[PBE] monoclinic GeHfO7Sc2 (Cm), under an applied pressure of 5 GPa: conduction-band effective mass = 0.55 m_e
[PET-OMat-S (machine-learned potential)] hexagonal intermetallic ZrCuPb (P63/mmc): C44 = 62.48 GPa, Poisson's ratio from the Hill-averaged bulk and shear moduli = 0.290, longitudinal sound speed in the polycrystalline material = 3.952 km s⁻¹, speed of sound (shear waves, polycrystal) = 2.148 km s⁻¹, Debye temperature from elastic constants = 263.7 K
[PBEsol] cubic Ta (tantalum) (Im-3m): DOS within ~0.2 eV of E_F = 1.306 states/eV per atom, mean Fermi speed = 6.118 10⁵ m/s, melting temperature T_m = 3073 K [experimental value: melting point 3030 °C (bcc, corrected to true temperature, pyrometry)]
[HSE06@PBE] ferroelectric orthorhombic zirconia: calculated bandgap = 5.89 eV [experimental value: ZrO2 (phase not stated): band gap 5.8 eV]
[HSE06@PBE] orthorhombic Br5CsIPdRb (Imm2), strained +4.5% in shear between [010] and [100]: calculated bandgap = 0.99 eV
[WC] Pb2HfSnO6 (Pmm2): calculated bandgap = 2.31 eV
[PBE+D3(BJ)] orthorhombic B3N4Sc (Pmm2): density ρ = 2.607 g/cm³, average nearest-neighbor distance ⟨d_NN⟩ = 1.500 Å, unit-cell parameter a = 2.633 Å, lattice parameter b = 6.029 Å, unit-cell edge length c = 5.354 Å, average Sc-site bond length (3 nearest neighbors) = 1.903 Å
[PBE+D3(BJ)] trigonal VW2MoS8 (vanadium tungsten molybdenum sulfide) (P3m1), under an applied pressure of 2 GPa: volume = 16.6 Å³ per atom
[PBEsol] monoclinic ordered Zr0.5Ti0.5O2 (P21/m): unit-cell parameter a = 5.275 Å, lattice parameter b = 3.379 Å, unit-cell edge length c = 7.425 Å, density ρ = 5.248 g/cm³, average nearest-neighbor distance ⟨d_NN⟩ = 1.977 Å, conventional unit cell angle β = 103.8 ° [experimental value: Zr0.5Ti0.5O2 (orthorhombic, Pbcn): density 5.06 g/cm³]
[r²SCAN] gamma-Ge3N4 (Fd-3m), -0.75% biaxial strain in the (001) plane: E_strained − E_unstrained = 1.533 meV per atom, mean in-plane stress (negative in compression) = -3.356 GPa
[HSE06] SnSi5 (P3m1), -1.2% biaxial strain in the (0001) plane: calculated bandgap = 0.58 eV
[PBE] antifluorite magnesium germanide (Fm-3m): volume = 23.0 Å³ per atom
[PET-MAD-S 1.6 (machine-learned potential)] Rb5NaSe3 (P-62m): volume = 40.7 Å³ per atom
[rev-vdW-DF2] BeCl2 (P-3m1): bulk modulus B_0 = 35 GPa
[PET-OMat-S (machine-learned potential)] tetragonal intermetallic Fe2Co3Cu3 (P4mm): volume = 11.4 Å³ per atom
[PBE] face-centered cubic copper: C44 = 90.44 GPa, Poisson's ratio from the Hill-averaged bulk and shear moduli = 0.328, longitudinal sound speed in the polycrystalline material = 5.095 km s⁻¹, speed of sound (shear waves, polycrystal) = 2.579 km s⁻¹, Debye temperature from elastic constants = 377.2 K [experimental value: C44 75.3 GPa (cubic, single crystal, 298 K, adiabatic), Poisson's ratio 0.326, longitudinal speed of sound 4.6 km/s (plate (bulk) velocity), transverse speed of sound 2320 m/s, or 2.32 km/s (A1 (fcc)), Debye temperature 342 K (value at absolute zero)]
[PBEsol] AgRu (P-6m2): volume = 14.9 Å³ per atom
[PBE0@PBE] orthorhombic ordered Ge0.25Si0.75O2 (Immm): calculated E_g^dir = 6.666 eV
[PBE+D3(BJ)] trigonal ordered W0.5Mo0.5S0.25Se1.75 (P3m1), (0001) plane strained biaxially by -1.5%, remaining dimensions unchanged: conduction-band effective mass = 0.49 m_e
[RPBE] orthorhombic Co2NiSi6 (cobalt nickel silicide) (Immm) (remark: doubtful: it includes the strain energy of another functional's geometry): formation energy per atom = -0.40 eV per atom
[revPBE] trigonal RuCoNiSi6 (ruthenium cobalt nickel silicide) (P3m1): DOS within ~0.2 eV of E_F = 0.374 states/eV per atom
[LAK] MgO (Fm-3m), +1.5% biaxial strain in the (111) plane: volume = 9.5 Å³ per atom [experimental value: unstrained MgO (Fm-3m): volume 9.34 Å³/atom (diffraction)]
[CHGNet 0.3.0 (machine-learned potential)] orthorhombic Ti5Nb5Ge6 (titanium niobium germanide) (Amm2), ε = +3.6% along [100], all other strain components zero: E_strained − E_unstrained = 10.99 meV per atom, uniaxial tensile stress (negative in compression) = 5.540 GPa
[PBEsol] Sn5C7Si4 (P3m1): DOS within ~0.4 eV of E_F = 0.278 states/eV per atom
[PBE] orthorhombic ordered Ge0.5Sn0.5O2 (Pmmm): volume = 11.2 Å³ per atom
[LDA] TaNbN2 (Pmm2), at 10 GPa: DOS within ~0.2 eV of E_F = 0.080 states/eV per atom
[PBE+D3(BJ)] rhombohedral BeGeS3 (R3m), under biaxial strain of -0.8% in the (0001) plane: unit-cell parameter a = 3.395 Å, unit-cell edge length c = 27.56 Å, density ρ = 3.220 g/cm³, average nearest-neighbor distance ⟨d_NN⟩ = 2.229 Å, shortest S–neighbor distance in the first coordination shell = 1.960 Å, largest S–ligand distance in the first coordination shell = 2.409 Å
[PBEsol] monoclinic AgGaSSe (Pm): formation energy per atom = -0.27 eV per atom
[MACE-MPA-0 (machine-learned potential)] orthorhombic Ba4Ti3O10 (barium titanium oxide) (Cmce): volume = 14.3 Å³ per atom
[PBE] cubic perovskite GeO3Ti (remark: without LO-TO splitting): highest phonon wavenumber at q = 0 (without LO–TO splitting) = 543 cm⁻¹
[SevenNet-0 (machine-learned potential)] Ba2BiTaO6 (P4/mmm): volume = 16.3 Å³ per atom
[r²SCAN] tetragonal ordered W0.75Mo0.25O3 (I4mm) (remark: doubtful): conduction-band effective mass = 0.27 m_e